DFT results

Within r2SCAN+U fit to orders, FeF3 (space group P6322) (transition: Néel) is found to have a Curie–Weiss temperature Θ_CW from exchange parameters fitted to magnetic orderings of -484 K, a magnon bandwidth W from a fit to the energies of magnetic configurations of 48 meV and a spin-wave velocity v_sw from exchange constants fitted to different magnetic orders of 16.2 km/s. As measured, FeF3 (rhombohedral, R-3c) has a Curie-Weiss temperature of -600 K (approximate).
Within r2SCAN, ordered Sc2I1.5Cl1.5 (space group Cm) is found to have an ion-clamped dielectric constant (r²SCAN) of 6.27.
Y4GaSb (space group I4mm) was studied in r2SCAN, where its enthalpy of formation equals -0.7 eV/atom.
SmMoTe5 (space group P-1) was studied in r2SCAN, where its volume per atom equals 30 Å^3/atom.
OsAl2 (space group P6222) (no spin) was studied in PBE, where its enthalpy of formation equals -0.5 eV/atom.
Within r2SCAN+U+rVV10, LiMnTiBr6 (space group P-1) (remark: the magnetic order is undecided) is found to have a net spin moment of 0.7 Bohr magnetons per atom.
Within r2SCAN+rVV10, PbCN2 (space group R3) is found to have an O2 mass uptake (step 1) of 12.9 %.
Ca3Co4Ga4 (space group I-43m) was studied in r2SCAN, where its net spin moment equals 0.0 Bohr magnetons per atom.
Cs3NiO4 (space group Pnma) was studied in r2SCAN+U, where its ρ_calc equals 4.70 g/cc and its energy relative to competing phases equals 107 meV/atom.
(HBr)2(SBr2) (space group C2) was studied in HSE06, where its theoretical E_g equals 3.0 eV.
La2MgMoO6 (space group P-1) was studied in r2SCAN+U, where its theoretical E_g equals 1.6 eV.
hexagonal MnFeP (space group P-62m) was studied in r2SCAN, where its highest magnetic moment on any atom equals 3.14 μ_B, its spontaneous magnetization equals 1.53 T, its magnitude of the spin polarisation P at the Fermi energy equals 18 % and its ferromagnetic stabilization energy relative to the lowest competing magnetic order equals 88 meV per magnetic atom. In experiments on MnFeP (Pnma), the ordered moment is 2.6 μB (for Mn).
Na2Al2O(BO3)2 (space group P-3) was studied in r2SCAN+rVV10, where its net spin moment equals 0.0 Bohr magnetons per atom.
TiP2Se3S3 (space group P1) was studied in r2SCAN, where its ρ_calc equals 3.20 g/cc, its energy relative to competing phases equals 13 meV/atom and its cohesive energy equals 3.70 eV/atom.
Within HSE06, Pb(SCN)Cl (space group Pnma) is found to have a theoretical minimum direct energy gap of 3.98 eV.
InPaF6 (space group R-3) was studied in r2SCAN, where its volume per atom equals 20 Å^3/atom.
Within r2SCAN+U, CoS2O6 (space group R-3) is found to have a net spin moment of 0.0 Bohr magnetons per atom.
Within r2SCAN+U, BiMnAsO6 (space group P312) is found to have a net spin moment of 0.0 Bohr magnetons per atom.
Within r2SCAN+rVV10, Ca2Mg3CdAs4 (space group P3m1) is found to have a net spin moment of 0.0 Bohr magnetons per atom.
K2ReF6 (space group P-3m1) was studied in r2SCAN+rVV10, where its net spin moment equals 0.0 Bohr magnetons per atom.
LiAg2VO4 (space group Pmn21) (ion: Ag, by: vacancy, directions: 3) was studied in a learned potential (on structures that it relaxed and DFT didn't), where its activation energy for silver migration in all three dimensions by the vacancy mechanism, from a machine-learned interatomic potential equals 1.61 eV.
Within r2SCAN+rVV10, CaSb2O4 (space group C2/m) is found to have an enthalpy of formation of -2.1 eV/atom.
Within r2SCAN, Li2NiN (space group P6/mmm) is found to have a ρ_calc of 3.36 g/cc, a cohesive energy of 3.53 eV/atom and a DOS(E_F) of 0.31 per eV per atom.
Cs2CaMgF6 (space group Fm-3m) was studied in DD-r2SCANH with spin-orbit coupling, where its DD-r²SCANH E_g(min. direct) − E_g(fundamental) equals 0.00 eV.
BaFe2Se4 (space group I4/m) was studied in r2SCAN, where its ρ_calc equals 5.14 g/cc and its cohesive energy equals 4.09 eV/atom.
Pr2BeSi2B3 (space group Cmmm) was studied in PBE, where its enthalpy of formation equals -0.6 eV/atom.
Li2ReO3 (space group C2/m) was studied in r2SCAN linear response, where its Weiss constant θ from linear-response J_ij equals -985 K.
Within r2SCAN, U3Au4Ga4 (space group C2/m) is found to have a highest magnetic moment on any atom of 2.75 μ_B, a spontaneous magnetization of 0.00 T, a magnitude of the spin polarisation P at the Fermi energy of 0.0 % and a ferromagnetic stabilization energy relative to the lowest competing magnetic order of -32 meV per magnetic atom.
B2O3 (space group Fmm2) was studied in HSE06, where its net spin moment equals 0.0 Bohr magnetons per atom.
Within HSE06, Cs2HfF6 (space group Fm-3m) is found to have a volume per atom of 23 Å^3/atom. When Cs2HfF6 (P-3m1) is measured, the volume is 19.65 Å³/atom (diffraction).
Within r2SCAN, WRu3Ga2 (space group P4/nmm) is found to have an enthalpy of formation of -0.3 eV/atom.
Within DD-RSH-CAM with spin-orbit coupling, CsBiS2 (space group P63/mmc) is found to have a theoretical E_g^dir − E_g (DD-RSH-CAM) of 0.49 eV.